DFT results

silicon carbide (SiC) [P3m1, trigonal], under uniaxial strain of -2% in the [1$\bar{1}$00] direction | GGA-PBEsol (remark: without LO-TO splitting) | ω$_{max}$(Γ) 927 cm⁻¹; vs lab value: unstrained SiC (3-layer polytype, F-43m): highest zone-centre phonon 795 cm⁻¹ (Raman)
cubic boron nitride, biaxially strained by +2% in the (110) plane | GGA-PBEsol (remark: without LO-TO splitting) | ω$_{max}$(Γ) 1038 cm⁻¹; vs lab value: unstrained BN (zinc blende (cubic), F-43m): highest zone-centre phonon 1056 cm⁻¹ (Raman scattering)
hexagonal PtSn | GGA-PBEsol (remark: without LO-TO splitting) | ω$_{max}$(Γ) 191 cm⁻¹
GaBNP [P3m1, trigonal] | GGA-PBEsol (remark: without LO-TO splitting) | ω$_{max}$(Γ) 884 cm⁻¹
A15 V$_{3}$Sn [Pm$\bar{3}$n, cubic] | GGA-PBEsol (remark: without LO-TO splitting) | ω$_{max}$(Γ) 264 cm⁻¹
Co$_{2}$ZrSi$_{2}$ [I4/mmm, tetragonal], at 10 gigapascals | PET-OMAD-S (machine-learned potential) (remark: without LO-TO splitting) | ω$_{max}$(Γ) 558 cm⁻¹
half-Heusler HfNiSi | GGA-PBEsol (remark: without LO-TO splitting) | ω$_{max}$(Γ) 311 cm⁻¹
RhPtAl$_{2}$ [P4/mmm, tetragonal] | r²SCAN (remark: without LO-TO splitting) | ω$_{max}$(Γ) 390 cm⁻¹
half-Heusler hafnium nickel tin | GGA-PBE (remark: without LO-TO splitting) | ω$_{max}$(Γ) 221 cm⁻¹
MoTaCN [P4/mmm] | GGA-PBEsol (remark: without LO-TO splitting) | ω$_{max}$(Γ) 570 cm⁻¹
AgCuAl [P3m1] | PET-OMAD-S (machine-learned potential) (remark: without LO-TO splitting) | ω$_{max}$(Γ) 344 cm⁻¹
fluorite-type strontium chloride [Fm$\bar{3}$m, cubic] | GGA-PBEsol (remark: without LO-TO splitting) | ω$_{max}$(Γ) 180 cm⁻¹
NiAs-type titanium arsenide | GGA-PBEsol (remark: without LO-TO splitting) | ω$_{max}$(Γ) 282 cm⁻¹
niobium monoxide (NbO) [Pm$\bar{3}$m, cubic] | DFT-LDA (remark: without LO-TO splitting) | ω$_{max}$(Γ) 530 cm⁻¹
VMoC [R3m] | GGA-PBEsol (remark: without LO-TO splitting) | ω$_{max}$(Γ) 697 cm⁻¹
cesium peroxide (CsO) [P6$_{3}$/mmc, hexagonal] | GGA-PBEsol (remark: without LO-TO splitting) | ω$_{max}$(Γ) 812 cm⁻¹; vs lab value: CsO (Immm): highest zone-centre phonon 742.5 cm⁻¹ (powder, Raman)
Cd3SnSe4 [P4/mmm] | PET-OMAD-S (machine-learned potential) (remark: without LO-TO splitting) | ω$_{max}$(Γ) 157 cm⁻¹
niobium arsenide (NbAs) [I4$_{1}$md, tetragonal] | GGA-PBEsol (remark: without LO-TO splitting) | ω$_{max}$(Γ) 272 cm⁻¹; vs lab value: highest zone-centre phonon 268 cm⁻¹ (at room temperature, by Raman spectroscopy, on a single crystal)
B1 yttrium monoselenide | AM05 (remark: without LO-TO splitting) | ω$_{max}$(Γ) 212 cm⁻¹
TaHfC$_{2}$ [P4/mmm, tetragonal] | GGA-PBEsol (remark: without LO-TO splitting) | ω$_{max}$(Γ) 638 cm⁻¹
rhombohedral aluminum carbide, at 8 gigapascals | GGA-PBEsol (remark: without LO-TO splitting) | ω$_{max}$(Γ) 902 cm⁻¹; vs lab value: Al4C3 (R-3m) at ambient pressure: highest zone-centre phonon 864.4 cm⁻¹ (powder, Raman)
RhIrAl2 [P4/mmm] | PET-OMAD-S (machine-learned potential) (remark: without LO-TO splitting) | ω$_{max}$(Γ) 410 cm⁻¹
AgAuI2 [I4/mcm] | GGA-PBEsol (remark: without LO-TO splitting) | ω$_{max}$(Γ) 155 cm⁻¹
layered perovskite K$_{2}$MgF$_{4}$ | r²SCAN (remark: without LO-TO splitting) | ω$_{max}$(Γ) 505 cm⁻¹